crystal	symmetry	case	method	remark	result	experimental value
high-temperature CuCN	-	in the AgCN lattice	HSE06+D3	doubtful: it relaxed to a cell whose proportions differ from the given one's by over 8%	electron band mass 0.80 m_0	-
monoclinic C₂H₈MgN₂O₄Se₂	P2₁/c	under 8 GPa pressure	rVV10	doubtful	m_h* (harmonic average over directions) 5.826 m_0	-
triclinic C₃S₈	P-1	under 1 GPa pressure	HSE06+D3(BJ)	-	computed bandgap 2.10 eV	-
rhombohedral NaCl₃	R-3m	[1-100] axis strained uniaxially by -1%	PBEsol	-	computed bandgap 2.18 eV	-
monoclinic Pd₇Al₃	C2/m	-	r2SCAN	-	shortest bond length from Al to its first coordination sphere 2.532 angstrom; longest Al bond length in the first coordination shell 3.079 angstrom	-
CsLiLaRuO6	F-43m	-	PBEsol+DMFT	-	highest long-lived on-site d-electron moment in the paramagnetic (PM) phase 0.508 μ_B; largest instantaneous d-shell moment m_inst 1.762 μ_B; ratio of the quasiparticle effective mass to the band mass 1.258	-
Rh2Pd3	R-3m	at 4 GPa	BEEF-vdW	-	computed bandgap 0.00 eV	-
monoclinic GeBiSe	C2/m	in the GeSbSe lattice	r2SCAN+D3(BJ)	-	mean nearest-neighbour (NN) spacing 2.506 angstrom; avg. NN distance at the Bi site (3 neighbors) 2.823 angstrom	-
monoclinic CaSnAs₂O₈	C2/m	-	PBEsol	without LO-TO splitting	highest-frequency Γ mode without LO–TO splitting 919 1/cm	-
trigonal Hf₂C	P-3m1	in the Ta₂C lattice	AM05	-	electronic DOS in a window of about ±0.2 eV centered on the Fermi energy 0.537 states/eV per atom; average v_F 3.613 10⁵ m/s	-
rhombohedral Pd₃Pt₂Ni₃	R3m	under 16 GPa pressure	PBEsol	-	dilatation ΔV/V -5.872 %	-
monoclinic ordered Ga₀.₆₂₅Al₀.₃₇₅As	Cm	under 2 GPa pressure	r2SCAN	-	a-axis lattice constant 27.02 angstrom; cell length b 3.966 angstrom; c-axis length 6.862 angstrom; density 4.804 g/cc; mean nearest-neighbour (NN) spacing 2.432 angstrom; shortest bond length from As to its first coordination sphere 2.429 angstrom	-
tetragonal Ce₂PtRh₅B₂	I4/mmm	-	MACE-MPA-0 (machine-learned potential)	-	average volume per atom 15.3 Å3/atom	-
trigonal Ag₂PtF₆	P-3m1	-	GW (G0W0@PBE)	-	computed smallest direct gap 4.096 eV	-
SnTe	I4/mmm	-	SCAN+rVV10	-	average volume per atom 32.4 Å3/atom	SnTe (Fm-3m): volume = 31.45 Å³/atom (diffraction)
trigonal Ca₂PdAu₃In₂	P3m1	-	vdW-DF	-	computed bandgap 0.00 eV	-
monoclinic SbTe₂	C2/m	-	r2SCAN	-	density 6.266 g/cc; mean nearest-neighbour (NN) spacing 2.894 angstrom; a-axis lattice constant 15.56 angstrom; cell length b 4.258 angstrom; c-axis length 6.320 angstrom; conventional-cell β 107.4 °	-
tetragonal ScCrFe₂C	P4/mmm	-	PET-OMat-S (machine-learned potential)	-	average volume per atom 11.7 Å3/atom	-
hexagonal HfFe₆Ge₄Si₂	P6/mmm	-	PBEsol	doubtful	electronic DOS in a window of about ±0.4 eV centered on the Fermi energy 0.904 states/eV per atom; highest spin magnetic moment among all atomic sites 1.378 μ_B	-
cubic PbZrO3	Pm-3m	-	PBEsol	-	average volume per atom 14.2 Å3/atom	PbZrO3 (Pbam): volume = 14.25 Å³/atom (300 K, diffraction)
trigonal In₃AlP₂Sb₂	P3m1	biaxial ε_∥ = -0.5%, (10-10) plane	PBEsol	-	reflectivity R(λ = 589 nm) 40.55 %; RI at 589 nm 4.320; extinction coefficient at 589 nm 0.875; RI at 193 nm 0.904; extinction coefficient at 193 nm 2.344	-
monoclinic Mn₆InGa₃Al₂	Cm	-	PBEsol	-	net spin moment 1.21 μ_B/atom	-
monoclinic C₄H₇I₂NS₂	Cc	[010] axis strained uniaxially by +2.4%	DSH+SOC	-	computed bandgap 4.07 eV	-
tetragonal Ca₄BiSe₂Cl	I4/mmm	-	SCAN+rVV10	-	average volume per atom 27.6 Å3/atom	-
hexagonal HgZnSSe	P6₃mc	-	PBEsol	doubtful: the gap is so narrow that the bands may be inverted	electron band mass 0.03 m_0	-
monoclinic Sc₅GeSeS₄	C2/m	biaxial ε_∥ = +2.4%, (010) plane	HSE06	-	computed bandgap 0.00 eV	-
rhombohedral ZnInPSe	R3m	-	r2SCAN	-	average volume per atom 24.3 Å3/atom	-
PdSiS	Pca21	-	HSE06	-	computed bandgap 0.85 eV	-
triclinic C₇H₈O₂Te	P-1	under 4 GPa pressure	HLE17	doubtful	m_h* (harmonic average over directions) 1.810 m_0	-
orthorhombic Ca₂PdIrIn	Pmmn	Pmmn-ordered, unlike-pair fraction 0%	BEEF-vdW	doubtful: the average over energy may be far from the value at the Fermi level itself, and can even change the other way	electronic DOS in a window of about ±0.4 eV centered on the Fermi energy 0.481 states/eV per atom	-
triclinic CaBeP₂Te₃Se₃	P1	-	rev-vdW-DF2	-	computed smallest direct gap 0.818 eV	-
C10H18Br2N4S2Sn	P-1	-1.2% uniaxial strain along [010]	PET-MAD-S 1.6+D3(BJ) (machine-learned potential)	doubtful: the cell's symmetry or starting geometry may have kept it from a lower structure	E_strain 0.129 meV atom⁻¹	-